Calculated properties

Calculations on ordered Ge0.5Si2.5N4 [Pm, no. 6] ((001)-plane biaxial strain: +1.5%) with GFN1-xTB (tight binding) yield an electron effective mass m* of 0.96 mₑ.

With SevenNet-0+D3(BJ) (machine-learned potential), we obtain for BiSb3SeTe5 [Cm] a shear modulus (VRH average) of 12.27 GPa and a Young's modulus E in the Hill approximation of 33.58 GPa.

Calculations on In2AlBN4 [Cm, no. 8] with PBEsol yield a calculated VBM–CBM gap of 0.7 eV.

With PBE, we obtain for monoclinic HfO2 [P21/c, no. 14] (at p = 6 GPa) a calculated minimum direct band gap of 4.143 eV. In the lab, HfO2 (monoclinic, P21/c) at ambient pressure shows a smallest direct gap of 5.61 eV (powder, 300 K, diffuse reflectance).

With SevenNet-0 (machine-learned potential), we obtain for NaNbWO6 [R3, no. 146] a volume of 13 Å³ per atom.

Calculations on Ba2TiPbO6 [P4/mmm, no. 123] (at p = 7.5 GPa) with SevenNet-0 (machine-learned potential) yield a volume of 14 Å³ per atom.

Calculations on Mg2HgSeTe2 [I-4m2, no. 119] ((001)-plane biaxial strain: +2.4%) with HSE06@PBE yield a calculated minimum direct band gap of 1.571 eV.

Calculations on LaTiAl2O6 [R32] with PBE yield a density ρ of 5.348 g/cm^3, a ⟨d_NN⟩ of 1.968 angstrom, an a of 5.261 angstrom, a unit-cell parameter c of 13.09 angstrom and a mean Ti-site bond distance (CN = 3) of 2.041 angstrom.

With r²SCAN+D3(BJ), we obtain for PbTiBr6 [P312, no. 149] a formation enthalpy of -1.4 eV per atom.

Calculations on Ti2P2As3I3 [Cm, no. 8] (+3% [010] uniaxial strain) with PBE+D3(BJ) yield a maximum distance from As to its first-shell neighbors of 2.954 angstrom and a mean transverse strain ε_trans of -1.036 %.

With PBE, we obtain for Li3TlTe3 [Pm-3m, no. 221] an a of 6.025 angstrom, a density ρ of 4.616 g/cm^3, a ⟨d_NN⟩ of 3.013 angstrom, a minimum distance from Tl to its nearest neighbors of 3.013 angstrom and a maximum distance from Tl to its first-shell neighbors of 3.013 angstrom.

Calculations on MgGe2SiO5 [P3m1, no. 156] with r²SCAN+rVV10 (remark: doubtful: the gap is so narrow that the bands may be inverted) yield an electron effective mass m* of 0.67 mₑ.